Ti3Sn2S5Se5 (P3m1), at 6 GPa
functional: HSE12
remark: doubtful
calculated Eg: 0.3 eV

CaSn2 (P-3m1), +1.5% uniaxial strain along [11-20]
functional: DFT (PBEsol)
calculated Eg: 0.0 eV

LuBi2O4Cl (No. 123)
functional: HSEsol
calculated Eg: 2.3 eV

B3N2As (No. 21), lattice fixed to that of B3N2P
functional: HSE06 hybrid DFT
calculated Eg: 1.5 eV

β-BeO
functional: HLE16
calculated Eg: 8.8 eV
expt.: BeO (P63mc): band gap = 10.6 eV

CsAuICl (Cm)
functional: GW (G0W0@HSE06)
calculated Eg: 6.3 eV

Cs3TaO2S2 (No. 44), at 0.5 gigapascals
functional: DSH
calculated Eg: 5.7 eV

Pb7Sn3 intermetallic (No. 12), (001) in-plane biaxial strain of -1%
functional: DFT (PBEsol)
calculated Eg: 0.0 eV

TiRu2Ge (Fm-3m)
functional: HSE06 hybrid DFT
calculated Eg: 0.7 eV

GeSi5C2 (No. 156)
functional: HSE06 hybrid DFT
calculated Eg: 0.0 eV

ZnPb3Te4 (zinc lead telluride) (No. 160)
functional: HSE06 hybrid DFT
calculated Eg: 1.1 eV

Ba2BiNbO6 (barium bismuth niobium oxide) (No. 148), (0001) in-plane biaxial strain of -1%
functional: HISS
calculated Eg: 3.6 eV
expt.: Ba2BiNbO6 (double perovskite, R-3): band gap = 2.8 eV (film, 300 K, UV-vis-NIR absorption)

LaRhP (lanthanum rhodium phosphide) (No. 187)
functional: HSE03+SOC
calculated Eg: 0.0 eV
expt.: LaRhP (phase not stated): band gap = 0 eV (a metal, no gap)

Ti3WPd2 (Cmmm)
functional: HSE06 hybrid DFT
calculated Eg: 0.0 eV

LiNbO2 (P63/mmc), -3% uniaxial strain along [11-20]
functional: r²SCAN+D3(BJ)-ATM
calculated Eg: 1.7 eV

CsZnSbBr5Cl (No. 1)
functional: HSE06 hybrid DFT
calculated Eg: 3.8 eV